At the DFT (LDA) level, AlB2-type zirconium boride shows an isotropic shear modulus of 250 GPa, an isotropic Young's modulus of 568 GPa, an isotropic Poisson's ratio of 0.138, an elastic constant C11 of 605 GPa, an elastic constant C12 of 62.0 GPa and an elastic constant C13 of 139 GPa. As measured, ZrB2 (P6/mmm) has a shear modulus of 231.7 GPa (single crystal, 300 K, rectangular parallelepiped resonance), a Young's modulus of 503 GPa (hexagonal), a Poisson's ratio of 0.144 (AlB2 type), a C11 of 568 GPa (hexagonal), a C12 of 56.9 GPa (single crystal, 300 K) and a C13 of 120.5 GPa (single crystal, 300 K).

At the optB88-vdW level, hcp lutecium shows an isotropic shear modulus of 33.7 GPa, an isotropic Young's modulus of 82.5 GPa, an isotropic Poisson's ratio of 0.225, an elastic constant C11 of 95.6 GPa, an elastic constant C12 of 29.4 GPa and an elastic constant C13 of 25.0 GPa. As measured, it has a shear modulus of 27.2 GPa (hcp, 300 K), a Young's modulus of 68.4 GPa (hcp), a Poisson's ratio of 0.261 (298 K), a C11 of 86.2 GPa (295 K, measured values compiled by Hearmon), a C12 of 32 GPa (single crystal) and a C13 of 28 GPa (hcp, single crystal, 300 K).

According to revTPSS, antifluorite Na2S [Fm-3m] has an isotropic shear modulus of 17.9 GPa, an isotropic Young's modulus of 44.2 GPa, an isotropic Poisson's ratio of 0.236, an elastic constant C11 of 53.5 GPa, an elastic constant C12 of 15.1 GPa and an elastic constant C13 of 15.1 GPa. Measurements on Na2S (Fm-3m) find a C11 of 81.4 GPa (antifluorite) and a C12 of 33.4 GPa (antifluorite).

At the vdW-DF3-opt2 level, tetragonal calcium wolframate shows an isotropic shear modulus of 35.8 GPa, an isotropic Young's modulus of 94.0 GPa, an isotropic Poisson's ratio of 0.311, an elastic constant C11 of 149 GPa, an elastic constant C12 of 67.2 GPa and an elastic constant C13 of 47.2 GPa. Experimentally, it has a shear modulus of 37 GPa, a Young's modulus of 96 GPa, a Poisson's ratio of 0.293 (tetragonal, 295 K, Hill average of single-crystal elastic constants), a C11 of 143 GPa (single crystal, 293 K), a C12 of 55.4 GPa (single crystal, 293 K) and a C13 of 39.2 GPa (tetragonal, single crystal, 298 K).